Computed values

[GGA-PBEsol] tetragonal Sc2ZrGaN (space group #123): elastic constant C33 = 304.8 GPa, elastic constant C44 = 77.94 GPa, Drude plasma energy (mean over directions) = 3.771 eV, Drude plasma energy (in the basal plane) = 3.613 eV, Drude plasma energy (along c) = 4.068 eV, resistivity times mean free path, ρλ (mean over directions) = 15.52 10⁻¹⁶ Ω m²
[GGA-PBEsol] hexagonal ordered Sn0.25Si0.75 (space group #187): elastic constant C33 = 167.4 GPa, elastic constant C44 = 36.09 GPa, Poisson's ratio (Hill average) = 0.273, Vickers hardness (empirical estimate) = 5.939 GPa, longitudinal speed of sound in a polycrystal = 5.893 km/s, transverse speed of sound in a polycrystal = 3.292 km/s
[GGA-PBEsol] hexagonal WPt5 (space group #189): elastic constant C33 = 475.6 GPa, elastic constant C44 = 51.09 GPa, Poisson's ratio (Hill average) = 0.376, longitudinal speed of sound in a polycrystal = 4.423 km/s, transverse speed of sound in a polycrystal = 1.973 km/s, elastic Debye temperature = 268.5 K
[GGA-PBEsol] tetragonal Ti4Zn (space group #139): elastic constant C33 = 154.3 GPa, elastic constant C44 = 64.87 GPa, Poisson's ratio (Hill average) = 0.336, longitudinal speed of sound in a polycrystal = 5.698 km/s, transverse speed of sound in a polycrystal = 2.834 km/s, elastic Debye temperature = 375.8 K
[HSE12s] BaPtSn2Si (space group I4mm): elastic constant C33 = 136.4 GPa, elastic constant C44 = 50.60 GPa, highest zone-centre vibration of the computed cell = 319.9 cm⁻¹, energy of mixing from BaPtSn3 and BaPtSi3 in the I4mm structure = 26.04 meV/atom, Poisson's ratio (Hill average) = 0.247, longitudinal speed of sound in a polycrystal = 4.127 km/s
[r²SCAN] trigonal tellurium (Te) (space group #152), under 2 GPa pressure: elastic constant C33 = 86.72 GPa, elastic constant C44 = 41.12 GPa, Poisson's ratio (Hill average) = 0.248, longitudinal speed of sound in a polycrystal = 3.083 km/s, transverse speed of sound in a polycrystal = 1.785 km/s, elastic Debye temperature = 184.3 K; vs experiment: Te (P3121) at ambient pressure: C44 = 32.7 GPa (single crystal), longitudinal speed of sound = 2610 m/s, Debye temperature = 153 K (low temperature limit); Te (P3221) at ambient pressure: transverse speed of sound = 1.41 km/s (polycrystal, 98% dense, ultrasonic pulse-echo); Te (hexagonal, P3121) at ambient pressure: Poisson's ratio = 0.33; Te (trigonal, P3121) at ambient pressure: C33 = 72.2 GPa (single crystal)
[HSE06] trigonal Nb2Os (space group #164): elastic constant C33 = 408.8 GPa, elastic constant C44 = 151.2 GPa, Poisson's ratio (Hill average) = 0.295, longitudinal speed of sound in a polycrystal = 5.819 km/s, transverse speed of sound in a polycrystal = 3.139 km/s, elastic Debye temperature = 411.8 K
[HSE06] tetragonal Co4Al3Sn (space group #123): elastic constant C33 = 328.0 GPa, elastic constant C44 = 48.82 GPa, Poisson's ratio (Hill average) = 0.306, longitudinal speed of sound in a polycrystal = 6.383 km/s, transverse speed of sound in a polycrystal = 3.374 km/s, elastic Debye temperature = 490.7 K
[GGA-PBEsol] tetragonal BeMgCd2Se4 (space group #111): elastic constant C33 = 69.85 GPa, elastic constant C44 = 28.55 GPa, highest zone-centre vibration of the computed cell = 440.1 cm⁻¹, Poisson's ratio (Hill average) = 0.337, longitudinal speed of sound in a polycrystal = 4.135 km/s, transverse speed of sound in a polycrystal = 2.050 km/s
[GGA-PBEsol] Ba3Hf2PbO9 (space group P-3m1): elastic constant C33 = 258.6 GPa, elastic constant C44 = 94.36 GPa, Poisson's ratio (Hill average) = 0.257, longitudinal speed of sound in a polycrystal = 5.667 km/s, transverse speed of sound in a polycrystal = 3.239 km/s, elastic Debye temperature = 437.0 K
[GGA-PBEsol] rhombohedral lithium indium oxide (LiInO2) (space group #166): elastic constant C33 = 143.6 GPa, elastic constant C44 = 32.14 GPa, Poisson's ratio (Hill average) = 0.299, longitudinal speed of sound in a polycrystal = 5.304 km/s, transverse speed of sound in a polycrystal = 2.839 km/s, elastic Debye temperature = 426.0 K
[PBEsol0] trigonal BaZrSb2O8 (space group #164): elastic constant C33 = 92.14 GPa, elastic constant C44 = 22.54 GPa, Poisson's ratio (Hill average) = 0.321, longitudinal speed of sound in a polycrystal = 4.570 km/s, transverse speed of sound in a polycrystal = 2.349 km/s, elastic Debye temperature = 301.7 K
[GGA-PBEsol] trigonal MgLaNi2Sb2 (space group #164): elastic constant C33 = 128.5 GPa, elastic constant C44 = 41.87 GPa, Poisson's ratio (Hill average) = 0.301, longitudinal speed of sound in a polycrystal = 4.574 km/s, transverse speed of sound in a polycrystal = 2.442 km/s, elastic Debye temperature = 301.0 K
[GGA-PBEsol] tetragonal MgTl2SnS4 (space group #121): elastic constant C33 = 93.30 GPa, elastic constant C44 = 9.66 GPa, Poisson's ratio (Hill average) = 0.311, longitudinal speed of sound in a polycrystal = 2.971 km/s, transverse speed of sound in a polycrystal = 1.557 km/s, elastic Debye temperature = 178.9 K
[GGA-PBEsol] tetragonal Sr2CuZnO4 (space group #123): elastic constant C33 = 126.7 GPa, elastic constant C44 = 11.30 GPa, Poisson's ratio (Hill average) = 0.332
[PBE0] HgSiF6 (space group R-3): elastic constant C33 = 51.84 GPa, elastic constant C44 = 22.63 GPa, Poisson's ratio (Hill average) = 0.214, longitudinal speed of sound in a polycrystal = 2.711 km/s, transverse speed of sound in a polycrystal = 1.636 km/s, elastic Debye temperature = 226.0 K
[GGA-PBEsol] hexagonal CaRhP (space group #194): elastic constant C33 = 99.61 GPa, elastic constant C44 = 31.58 GPa, Poisson's ratio (Hill average) = 0.350, longitudinal speed of sound in a polycrystal = 5.314 km/s, transverse speed of sound in a polycrystal = 2.555 km/s, elastic Debye temperature = 320.1 K
[LDA] tetragonal Zr2N2O (space group #139): elastic constant C33 = 284.9 GPa, elastic constant C44 = 17.25 GPa, Poisson's ratio (Hill average) = 0.389, longitudinal speed of sound in a polycrystal = 7.028 km/s, transverse speed of sound in a polycrystal = 2.993 km/s, elastic Debye temperature = 390.1 K
[GGA-PBEsol] tetragonal RuCuZn (space group #129): elastic constant C33 = 182.5 GPa, elastic constant C44 = 114.3 GPa, Poisson's ratio (Hill average) = 0.302, longitudinal speed of sound in a polycrystal = 5.346 km/s, transverse speed of sound in a polycrystal = 2.849 km/s, elastic Debye temperature = 406.0 K
[GGA-PBEsol] rhombohedral V2Mo3 (space group #166): elastic constant C33 = 337.4 GPa, elastic constant C44 = 118.5 GPa, Drude plasma energy (mean over directions) = 6.582 eV, Drude plasma energy (in the basal plane) = 6.712 eV, Drude plasma energy (along c) = 6.315 eV, resistivity times mean free path, ρλ (mean over directions) = 7.419 10⁻¹⁶ Ω m²
[GGA-PBEsol] trigonal Ba2Ni2Pt (space group #164): elastic constant C33 = 31.75 GPa, elastic constant C44 = 1.33 GPa, highest zone-centre vibration of the computed cell = 205.7 cm⁻¹, energy of mixing from Ba2Ni3 and Ba2Pt3 in the P-3m1 structure = -75.50 meV/atom, Poisson's ratio (Hill average) = 0.350
[GGA-PBEsol] tetragonal ordered Sc0.2Al0.8N (space group #119): elastic constant C33 = 262.2 GPa, elastic constant C44 = 89.78 GPa, Poisson's ratio (Hill average) = 0.312, longitudinal speed of sound in a polycrystal = 9.454 km/s, transverse speed of sound in a polycrystal = 4.941 km/s, elastic Debye temperature = 736.0 K
[GGA-PBEsol] hexagonal CrGeN2 (space group #194): elastic constant C33 = 593.2 GPa, elastic constant C44 = 123.4 GPa, Poisson's ratio (Hill average) = 0.226, longitudinal speed of sound in a polycrystal = 7.895 km/s, transverse speed of sound in a polycrystal = 4.697 km/s, elastic Debye temperature = 719.2 K
[HSE06] rhombohedral Mg2RuIn3 (space group #166): elastic constant C33 = 175.7 GPa, elastic constant C44 = 54.27 GPa, highest zone-centre vibration of the computed cell = 264.7 cm⁻¹, Poisson's ratio (Hill average) = 0.305, longitudinal speed of sound in a polycrystal = 4.392 km/s, transverse speed of sound in a polycrystal = 2.327 km/s
[HISS] In2SbS (space group P4/mmm): elastic constant C33 = 124.0 GPa, elastic constant C44 = 29.47 GPa, Poisson's ratio (Hill average) = 0.278, longitudinal speed of sound in a polycrystal = 4.176 km/s, transverse speed of sound in a polycrystal = 2.317 km/s, elastic Debye temperature = 263.3 K
[GGA-PBEsol] trigonal RbAgHfF6 (space group #149): elastic constant C33 = 18.96 GPa, elastic constant C44 = 9.39 GPa, Poisson's ratio (Hill average) = 0.354, longitudinal speed of sound in a polycrystal = 2.586 km/s, transverse speed of sound in a polycrystal = 1.228 km/s, elastic Debye temperature = 151.5 K
[GGA-PBEsol] TiAu4 (space group I4/mmm): elastic constant C33 = 182.8 GPa, elastic constant C44 = 67.18 GPa, Poisson's ratio (Hill average) = 0.392, longitudinal speed of sound in a polycrystal = 3.570 km/s, transverse speed of sound in a polycrystal = 1.505 km/s, elastic Debye temperature = 193.7 K
[HSE06] tetragonal Nb6WPt (space group #139): elastic constant C33 = 319.5 GPa, elastic constant C44 = 81.22 GPa, Poisson's ratio (Hill average) = 0.337, longitudinal speed of sound in a polycrystal = 5.345 km/s, transverse speed of sound in a polycrystal = 2.651 km/s, elastic Debye temperature = 343.5 K
[GGA-PBEsol] HfAsP (space group P4/nmm): elastic constant C33 = 273.7 GPa, elastic constant C44 = 36.19 GPa, Drude plasma energy (mean over directions) = 4.875 eV, Drude plasma energy (in the basal plane) = 5.694 eV, Drude plasma energy (along c) = 2.536 eV, resistivity times mean free path, ρλ (mean over directions) = 14.64 10⁻¹⁶ Ω m²
[HSE06] TiAgIn (space group P63/mmc): elastic constant C33 = 191.3 GPa, elastic constant C44 = 34.12 GPa, Poisson's ratio (Hill average) = 0.301, longitudinal speed of sound in a polycrystal = 4.610 km/s, transverse speed of sound in a polycrystal = 2.460 km/s, elastic Debye temperature = 308.5 K
[GGA-PBEsol] tetragonal VNb3C2N2 (space group #123): elastic constant C33 = 692.0 GPa, elastic constant C44 = 142.8 GPa, Poisson's ratio (Hill average) = 0.254, longitudinal speed of sound in a polycrystal = 8.708 km/s, transverse speed of sound in a polycrystal = 5.003 km/s, elastic Debye temperature = 760.6 K
[rVV10] Hf3S4Te2 (space group P3m1): elastic constant C33 = 41.37 GPa, elastic constant C44 = 9.79 GPa, Poisson's ratio (Hill average) = 0.245